First-principles data

magnesium boron nitride in P4/mmm; DFT-PBEsol; formation energy from the elements -0.9 eV per atom
Ga2Al3O8 in C2/m; DFT (LDA) (remark: doubtful: it includes the strain energy of another functional's geometry); formation energy from the elements -2.8 eV per atom
CaCdNb4O12 in C2/m; DFT-r2SCAN; formation energy from the elements -2.9 eV per atom
Mg2PbGe3Sn2Se8 in C2/m; DFT-PBEsol; formation energy from the elements -0.5 eV per atom
Hf3S5Te in P31m, sheet, 1 layer; DFT (LDA) (remark: doubtful: it includes the strain energy of another functional's geometry); formation energy from the elements -1.5 eV per atom
Sr4Te3 in R-3m; PET-OMat-S (machine-learned potential); formation energy from the elements -1.4 eV per atom
ordered Hf0.25Zr0.25Ti1.5Mn in I4/mmm; PET-OMat-S (machine-learned potential); formation energy from the elements -0.2 eV per atom
W2Ru4IrPt in Amm2; DFT-HSE06; formation energy from the elements -0.3 eV per atom
Sr4SeSI4 in C2/m; r2SCAN+D3(BJ); formation energy from the elements -2.3 eV per atom
PbGaF5 in C2/c; AM05 (remark: doubtful: it includes the strain energy of another functional's geometry); formation energy from the elements -2.6 eV per atom
Mg6SnO8 in Fm-3m; DFT-HSE06; formation energy from the elements -2.5 eV per atom
MgW4Ir5 in P4/mmm; OFR2 (remark: doubtful: it includes the strain energy of another functional's geometry); formation energy from the elements -0.3 eV per atom
La2AgAu in Pmn2_1; SevenNet-l3i5 (machine-learned potential); formation energy from the elements -0.5 eV per atom
Rb2AgCoCl6 in P-3m1; DFT-PBEsol; formation energy from the elements -1.2 eV per atom
HfZrTiS6 in Cm, freestanding sheet, 1 layer; optB88-vdW (remark: doubtful: it includes the strain energy of another functional's geometry); formation energy from the elements -1.6 eV per atom
BaPtBi3 in Pmn2_1; r2SCAN+D3(BJ); formation energy from the elements -0.6 eV per atom
Zr2Nb2C3 in C2/m; DFT-PBEsol; formation energy from the elements -0.8 eV per atom
Ta3Ti2WRu6 in Imm2; DFT-PBEsol; formation energy from the elements -0.4 eV per atom
Pd2Pt5Au3Ag in Cm; DFT-PBEsol; formation energy from the elements 0.0 eV per atom
PtPdTe4 in C2/m; DFT-HSE06 (remark: doubtful: it includes the strain energy of another functional's geometry); formation energy from the elements -0.4 eV per atom
Na2InGaSe4 in I-4; r2SCAN+D3(BJ)-ATM+SOC (remark: doubtful: it includes the strain energy of another functional's geometry); formation energy from the elements -1.0 eV per atom
Ti3C in Immm; DFT-PBEsol; formation energy from the elements -0.5 eV per atom
PtNi2PdGe2Si2 in I4mm; DFT-PBEsol; formation energy from the elements -0.4 eV per atom
platinum ditelluride in Pnma; MS1 (remark: doubtful: it includes the strain energy of another functional's geometry); formation energy from the elements -0.4 eV per atom [experiment: PtTe2 (P-3m1): formation enthalpy -81 kJ/mol (powder, 298.15 K, calorimetry)]